Simulation summary

high-temperature Ru2Ge3, based on the r2SCAN crystal structure | PBE0 | calculated VBM–CBM gap: 1.4 eV [measured: band gap 0.34 eV (tetragonal high-temperature phase, high-temperature phase, gap derived from resistivity, resistivity vs temperature)]
Nb2C (#62) | r2SCAN meta-GGA | E_coh: 7.40 eV atom⁻¹ [measured: Nb2C (hexagonal, P63/mmc): cohesive energy 8.1 eV per atom (atomization energy from thermochemical data at 298 K)]
CsCl-type ZrIr | r²SCAN+rVV10 | net spin moment: 0.0 μB per atom
GaN | vdW-DF3-opt2 | compression modulus: 179 GPa [measured: bulk modulus 210 GPa (wurtzite, Brillouin scattering)]
YCu2 (#74) | vdW-DF3-opt2 | lattice parameter along the a axis: 4.256 Å | b-axis lattice constant: 6.778 Å | unit cell dimension c: 7.305 Å [measured: a = 4.308, b = 6.891, c = 7.303 Å (diffraction, on the paper's own axes)]
La5Ge3 (#193) | optB86b-vdW | spin moment of lanthanum: 0.00 μB
hcp Zn | revPBE+D3 | lattice parameter along the a axis: 2.612 Å | unit cell dimension c: 4.673 Å [measured: a = 2.67, c = 4.966 Å (hcp)]
skutterudite CoSb3 | RPBE | c33: 170 GPa | c44: 47.7 GPa | c66: 47.7 GPa
half-Heusler LaPdBi | BLYP | compression modulus: 60 GPa
rock-salt CaSe | PBE+D3 | compression modulus: 53 GPa [measured: bulk modulus 52 GPa (298 K, isothermal)]
NaCrSi2O6 pyroxene | r²SCAN0 | calculated VBM–CBM gap: 6.5 eV
Heusler Co2TiAl (Fm-3m) | HSEsol | mean atomic volume: 12 A^3/atom
Nb2SnC MAX phase (P63/mmc) | PBE+D3 | c33: 282 GPa | c44: 112 GPa | c66: 86.3 GPa
cubic NbN | vdW-DF-cx | shear modulus (isotropic average): 137 GPa | orientation-averaged Young's modulus: 362 GPa | ν (polycrystalline): 0.318 | c11: 736 GPa | c12: 129 GPa | c13: 129 GPa [measured: shear modulus 165 GPa (Voigt average of elastic constants measured by neutron scattering), Young's modulus 400 GPa (sound velocity), Poisson's ratio 0.26 (sound velocity), C11 608 GPa (295 K, neutron scattering), C12 134 GPa (295 K, neutron scattering)]
TiCl4 (#14) | HSE06 hybrid DFT (remark: it relaxed far from the starting structure) | mean atomic volume: 41 A^3/atom [measured: volume 29.62 Å³/atom (150 K, diffraction)]
La4Cu6MnS10 (#2) | RPBE (remark: in its own antiferromagnetic order) | net spin moment: 0.0 μB per atom